Computed values

SnAg2MgSe3Te (Cm) was studied in HSE06 hybrid DFT, where its calculated direct band gap equals 0.893 eV and its reciprocal of the direction-averaged inverse hole effective mass equals 0.317 m0.

CdZnSSe (Cm) was studied in GLLB-SC, where its calculated direct band gap equals 2.121 eV. In the lab, Cd0.5Zn0.5S0.5Se0.5 (wurtzite, P63mc) shows a band gap of 2.45 eV (film, 300 K, optical transmission).

Mg3BN3 (P4/mmm) (ε_biax = -3% in the (001) plane) was studied in DFT (PBEsol), where its calculated direct band gap equals 0.670 eV.

Within DD-RSH-CAM, MgSiO3 (R32) (under 2 GPa pressure) is found to have a calculated direct band gap of 9.524 eV. Measurements on MgSiO3 (enstatite, Pbca) at ambient pressure find a band gap of 8.8 eV (300 K, normal-incidence specular reflectance).

AlLiCs2Cl6 (Fm-3m) (ε_biax = +1.5% in the (111) plane) was studied in HSE06 hybrid DFT, where its calculated direct band gap equals 5.280 eV, its elastic strain energy equals 1.788 meV/atom and its mean biaxial stress (tension positive) equals 0.702 GPa.

AgMgCl3 (R-3) (ε_biax = +3% in the (0001) plane) was studied in HSE06 hybrid DFT, where its calculated direct band gap equals 4.723 eV.

Within r2SCAN meta-GGA, Mg5Se2Te3 (I-4m2) (uniaxial strain ε = -1.6% along [001]) is found to have a calculated direct band gap of 2.897 eV.

Within HISS, Mg3HgS3Te (R3m) is found to have a calculated direct band gap of 1.242 eV.

Within HSE12, TiS2 (P6_3mc) (ε_biax = +2.4% in the (0001) plane) is found to have a calculated direct band gap of 1.528 eV.

Ba3Mg3AsP2H3 (R3) was studied in HSE06 hybrid DFT, where its calculated direct band gap equals 2.894 eV.

AlGa3As4 (Pmm2) was studied in HSE06 hybrid DFT, where its calculated direct band gap equals 1.700 eV. Experimentally, Ga0.75Al0.25As (alloy, F-43m) has a band gap of 1.81 eV (film, 300 K, direct, reflectivity).

BeHg2O3 (Imm2) was studied in HSE06 hybrid DFT, where its calculated direct band gap equals 0.493 eV.

Within HSE12s, B20 RuGe (P2_13) is found to have a calculated direct band gap of 0.719 eV. In the lab, it shows a band gap of 0.15 eV (B20 cubic, ceramic, electrical resistivity).

ZnSiPSb (Cc) was studied in HSE06 hybrid DFT, where its calculated direct band gap equals 1.462 eV.

Within HSE06 hybrid DFT, CaBa2O3 (C2/c) (+1.2% [001]/[010] shear strain) is found to have a calculated direct band gap of 4.540 eV.

ZnPtSi4N4 (P4_2/mcm) was studied in HSE06 hybrid DFT, where its calculated direct band gap equals 2.475 eV.

zinc-blende BeS (F-43m) was studied in HSE06 hybrid DFT, where its calculated direct band gap equals 6.835 eV.

SrLiP (P-6m2) was studied in PBEsol+D3(BJ), where its calculated direct band gap equals 0.995 eV.

LaAuO (P4/nmm) was studied in HSE06 hybrid DFT, where its calculated direct band gap equals 0.752 eV, its reciprocal of the direction-averaged inverse hole effective mass equals 0.528 m0, its shear modulus (VRH average) equals 21.90 GPa, its E_VRH equals 59.88 GPa, its elastic stiffness c11 equals 124.2 GPa and its elastic stiffness c12 equals 48.73 GPa.

Within MS1, titanite-type CaSi2O5 (C2/c) is found to have a calculated direct band gap of 5.868 eV.

Within B3PW91, rock-salt SrSe (Fm-3m) is found to have a calculated direct band gap of 4.312 eV. Measurements on SrSe (Fm-3m) find a smallest direct gap of 4.47 eV (NaCl structure, 2 K, at X).

Within TASK, Ge3Si (P-4m2) (under 8 GPa pressure) is found to have a calculated direct band gap of 1.133 eV.

Within RS-DDH, TaAlO4 (Cmmm) is found to have a calculated direct band gap of 4.058 eV.

AlIrTaLi (F-43m) was studied in DFT (PBEsol), where its calculated direct band gap equals 1.312 eV.

InB4NAs4 (R3m) (ε_biax = +2.4% in the (10-10) plane) was studied in DFT-LDA (remark: doubtful: the gap is so narrow that the bands may be crossed or inverted), where its calculated direct band gap equals 0.087 eV.

Within HSE06 hybrid DFT, KMg4Sb3 (R-3m) (+2% biaxial strain in the (0001) plane) is found to have a calculated direct band gap of 1.166 eV, an elastic strain energy of 6.333 meV/atom and a mean biaxial stress (tension positive) of 1.602 GPa.

Within HSE06 hybrid DFT, Zn2AcPN4 (I-42m) (ε_biax = +0.75% in the (100) plane) is found to have a calculated direct band gap of 3.049 eV.

Within GFN1-xTB (tight binding), Mo3S4SeTe (Cm) (at 4 GPa) is found to have a calculated direct band gap of 1.367 eV.

Within GW (G0W0@HSE06), Ga2In4P3As3 (P3m1) (under 3 GPa pressure) is found to have a calculated direct band gap of 1.206 eV.

Within HSE06 hybrid DFT, Cd2Cu2Ba2S5 (C2/m) (uniaxial strain ε = -2% along [001]) is found to have a calculated direct band gap of 2.186 eV. When unstrained Cd2Cu2Ba2S5 (C2/m) is measured, the band gap is 2.21 eV (UV-vis diffuse reflectance).

2H-YCuO2 (P63/mmc) (+1% biaxial strain in the (0001) plane) was studied in AM05, where its calculated direct band gap equals 2.700 eV.

Within HSE06 hybrid DFT, Sn3HgPb2Se6 (C2/m) is found to have a calculated direct band gap of 0.692 eV.